Computed values

LaLuMgO4 (Aem2, #39), at 6 GPa / PBEsol / effective mass of electrons: 1.15 m_0
Al2HgPo4 (I-4, #82) / HSE12s / calculated minimum direct band gap: 0.886 eV
AsCs2PSr2 (P4mm, #99) / PET-OMAD-S (machine-learned potential) (remark: without LO-TO splitting) / highest Γ-point phonon frequency: 189 1/cm
NaTiS2 (sodium titanium disulfide) (P-3m1, #164) / r²SCAN+SOC / calculated Eg: 0.0 eV
As4Ge2HgMg (I-4, #82) / r2SCAN / heat of formation: -0.2 eV/atom
Ge2IrRhSr (I-4m2, #119), +0.5% biaxial strain in the (110) plane / PBEsol / DOS within ~0.2 eV of EF: 0.283 states/eV per atom / energy relative to the unstrained structure: 0.539 meV atom⁻¹ / mean biaxial stress (tension positive): 1.068 GPa
Ag3Pt (I4/mmm, #139), on the lattice of PtZn3 / PET-OMat-S (machine-learned potential) / elastic constant C44: 91.29 GPa / Voigt-Reuss-Hill Poisson ratio ν_VRH: 0.402
Zn2AlNO2 (Cmc21) / PBEsol / incompressibility: 159 GPa
CaGa2P4Sr2 (P1, #1), +1.5% uniaxial strain along [100] / HSE06 / calculated Eg: 1.8 eV
Al2O5Sr2 (Immm, #71) / LDA / effective mass of electrons: 0.48 m_0
In6IrO12 (R-3, #148), +0.5% uniaxial strain along [0001] / r2SCAN / lattice parameter along the a axis: 9.495 angstrom / lattice constant c: 9.020 angstrom / crystal density: 7.591 g/cm3 / mean nearest-neighbor separation: 2.030 angstrom / minimum first-shell distance around In: 2.077 angstrom / distance from indium to the furthest atom in its first coordination sphere: 2.276 angstrom
BeLi2SiTe4 (I-42m, #121) / HSE06 / calculated minimum direct band gap: 1.556 eV
ordered Zr2Al0.5In0.5 (Cm, #8) / r²SCAN+rVV10 (remark: doubtful: it includes the strain energy of another functional's geometry) / heat of formation: -0.4 eV/atom
In4Ir2Mn (R-3m, #166) / PBEsol (remark: not the ground state) / lowest Γ-point phonon frequency excluding acoustic modes (imaginary reported as negative): 55.68 1/cm
ordered Cd0.4Zn0.6Te (I-4m2, #119) / r2SCAN / V/N: 31 Å³/atom
Te2Tl (C2/m, #12) / PBEsol (remark: without LO-TO splitting) / highest Γ-point phonon frequency: 150 1/cm
CuGeInS3 (Ama2, #40) / r2SCAN / crystal density: 4.816 g/cm3 / mean nearest-neighbor separation: 2.362 angstrom / lattice parameter along the a axis: 10.45 angstrom / lattice parameter b: 11.65 angstrom / lattice constant c: 3.933 angstrom / Ge-site bond length averaged over the 6 nearest neighbours: 2.808 angstrom
ordered Zn0.75Hg0.25Se (Fmm2, #42), Amm2 order / r2SCAN / V/N: 24 Å³/atom
Sc4SbTe3 (Pmm2) / r²SCAN-L / calculated Eg: 0.0 eV
Mg4ZrAg5 (P4/mmm) / LDA / V/N: 17 Å³/atom
Cs2KTiF6 (Fm-3m), -2.25% biaxial strain in the (111) plane / PBEsol / V/N: 18 Å³/atom; vs expt.: unstrained Cs2KTiF6 (Fm-3m): volume = 18.93 Å³/atom (diffraction)
Al3As4Ga2Sb (Imm2, #44) / LAK / V/N: 25 Å³/atom
Pb4S3Se3Sn2 (Cm, #8), -1.5% biaxial strain in the (100) plane / optB88-vdW / V/N: 29 Å³/atom
CuNi3Pd2 (P-3m1, #164), at 3 GPa / PBEsol / V/N: 12 Å³/atom